Calculated properties

C24H16 (P21) was studied in HISS (remark: doubtful), where its mh* (harmonic average over directions) equals 3.252 m_e. Sc3GaAl4N8 (Cm) (-2% biaxial strain in the (010) plane) was studied in HSE, where its computed band-gap energy equals 4.49 eV. Within r²SCAN, Sc4Ag2MgAl intermetallic (R-3m) (ε = +2.25% along [11-20], all other strain components zero) is found to have a mean distance to the closest neighbouring atom of 2.938 Å, a d_min(Ag–first shell) of 2.926 Å and a first-shell Ag bond distance (max.) of 3.578 Å. Within GGA-PBEsol, TiCu2Pt intermetallic (P4/mmm) is found to have a total magnetic moment per atom of 0.06 μB/atom. Co4P4SSe3 (R3) was studied in SCAN, where its ΔEf equals -0.50 eV per atom. Within HSE06+D3, C4H12Ag2N4O8Pt (P21/c) (P = 1.5 GPa) is found to have a computed band-gap energy of 2.68 eV. La2NiSb (lanthanum nickel antimonide) (Pnma) (uniaxial strain ∥ [001]: -2%) was studied in HSEsol, where its computed band-gap energy equals 0.00 eV. Br6HfHg3Se2 (P21/c) (+1.12% shear deformation between [100] and [010]) was studied in PET-OMAD-S (machine-learned potential), where its elastic strain energy equals 0.130 meV per atom and its σ_shear equals 0.130 GPa. Within r2SCAN+D3(BJ)-ATM, C5H6N2O5 (P-1) is found to have a mean atomic volume of 9.1 A^3/atom. Measurements on it find a volume of 9.51 Å³/atom (298 K, diffraction). CoCu4Sn7 (Cmm2) was studied in MACE-MPA-0 (machine-learned potential) (remark: without LO-TO splitting), where its highest-frequency Γ mode without LO–TO splitting equals 183 cm^-1. Fe2LaO12Sr3Ta2 (P1) (ISPIN = 1) was studied in HSE (remark: doubtful: it includes the strain energy of another functional's geometry), where its energy difference E − E(FM start) equals 1794 meV per Fe atom. Within GGA-PBEsol, Co2WSi3 (P-4m2) (+0.8% biaxial strain in the (001) plane) is found to have an elastic strain energy of 1.953 meV per atom and a mean in-plane stress σ∥ (positive = tensile) of 2.985 GPa. Within MACE-MPA-0 (machine-learned potential), GeO2 (Ama2) is found to have a mean atomic volume of 17.3 A^3/atom. In experiments on GeO2 (P42/mnm), the volume is 9.26 Å³/atom (diffraction). C8H6Se2 (P21/c) (using the C8H6S2 cell parameters) was studied in HSE06+D3, where its computed band-gap energy equals 3.16 eV. TiNiGe (titanium nickel germanide) (P-6m2) was studied in GGA-PBEsol, where its bulk modulus equals 170 GPa. Within GGA-PBEsol, Nb3Co4Ge2Si2 (Immm) (remark: without LO-TO splitting) is found to have a highest-frequency Γ mode without LO–TO splitting of 455 cm^-1. Within PET-OMat-S (machine-learned potential), Ir8Ni intermetallic (I4/mmm) is found to have a ΔEf of 0.02 eV per atom. Within PET-OMat-S (machine-learned potential), NbAu2Co intermetallic (P4/mmm) (using the NbIr2Co cell parameters) is found to have a bulk modulus of 315 GPa. Ag2S3 (silver sulfide) (Immm) was studied in r²SCAN, where its ΔEf equals 0.25 eV per atom. Within r²SCAN, Pt2In (P63/mmc) (-2% biaxial strain in the (0001) plane) is found to have an out-of-plane strain normal to (0001) of 1.537 %. MnAu5 intermetallic (Amm2) was studied in PBEsol+DMFT (remark: doubtful: differences from other cells or methods may come from unequal k-meshes, smearings or other settings), where its max. long-lived d moment (PM state) equals 3.885 Bohr magnetons and its highest instantaneous on-site magnetic moment of the d electrons equals 3.967 Bohr magnetons. Ru4ZnGa5 intermetallic (P4/mmm) was studied in r2SCAN+SOC, where its mean atomic volume equals 13.7 A^3/atom. Br3IrTe6 (R-3c) (uniaxial strain ∥ [0001]: +1.5%) was studied in r2SCAN+rVV10, where its electron effective mass m* equals 0.36 m_e. Within WC, BaLaNaS3 (barium lanthanum sodium sulfide) (Cmcm) is found to have a ΔEf of -1.95 eV per atom.